{"formula": "Ge3Si3N8", "sg": "R3", "case": "+3% uniaxial strain along [0001]", "xc": "GLLB-SC", "electron effective mass [m_e]": 0.33}
{"formula": "HfPo", "sg": "P63/mmc", "xc": "RPA@r²SCAN", "heat of formation [eV/atom]": -0.3}
{"formula": "CsCl-type lead sulfide", "lab value": "PbS (Fm-3m): volume 25.98 Å³/atom (200 K, diffraction)", "xc": "vdW-DF3-opt1", "atomic volume [Å³/atom]": 23}
{"formula": "C14 TaCo2", "sg": "P63/mmc", "case": "-1% (0001) biaxial strain", "lab value": "unstrained TaCo2 (Fd-3m): volume 12.59 Å³/atom (diffraction)", "xc": "PET-OMat-S (machine-learned potential)", "atomic volume [Å³/atom]": 12}
{"formula": "Mn2AlAu", "sg": "P4/mmm", "xc": "v2-sregTM", "N(E) within ~0.2 eV of EF [states/eV per atom]": 0.661, "⟨vF⟩ [10⁵ m/s]": 2.879, "DOS spin polarization near EF [%]": -57.16, "highest spin magnetic moment among all atomic sites [μB]": 2.971}
{"formula": "2H-germanium carbide", "case": "-2.25% (0001) biaxial strain, out-of-plane dimension fixed", "xc": "GGA-PBEsol", "static dielectric constant κ": 11}
{"formula": "CaMnSb2", "sg": "P4/nmm", "case": "+3% (001) biaxial strain, out-of-plane dimension fixed", "xc": "Hartree-Fock", "magnetic moment [μ_B/atom]": 0.0}
{"formula": "bismuthinite (Bi2S3)", "sg": "Pnma", "xc": "r²SCAN+D3(BJ)", "maximum first-shell bond length around sulfur [Å]": 3.037}
{"formula": "TiMo2Cu", "sg": "P4mm", "xc": "PET-OMat-S (machine-learned potential)", "remark": "without LO-TO splitting", "highest Γ-point phonon frequency [cm^-1]": 271}
{"formula": "Nb3Co2Rh", "sg": "Cm", "case": "at 6 GPa", "xc": "GGA-PBEsol", "N(E) within ~0.4 eV of EF [states/eV per atom]": 1.044}
{"formula": "Sb2InSn", "sg": "Cmmm", "xc": "rMS-RPBEl", "remark": "doubtful: it includes the strain energy of another functional's geometry", "heat of formation [eV/atom]": 0.0}
{"formula": "Ta2RuCo3", "sg": "R-3m", "xc": "PET-OMat-S (machine-learned potential)", "Hill shear modulus [GPa]": 107.9, "isotropic Young's modulus in the Voigt–Reuss–Hill (VRH) scheme [GPa]": 281.3, "elastic tensor component C11 [GPa]": 389.3, "elastic tensor component C12 [GPa]": 156.1, "elastic tensor component C13 [GPa]": 168.5, "elastic tensor component C33 [GPa]": 384.4}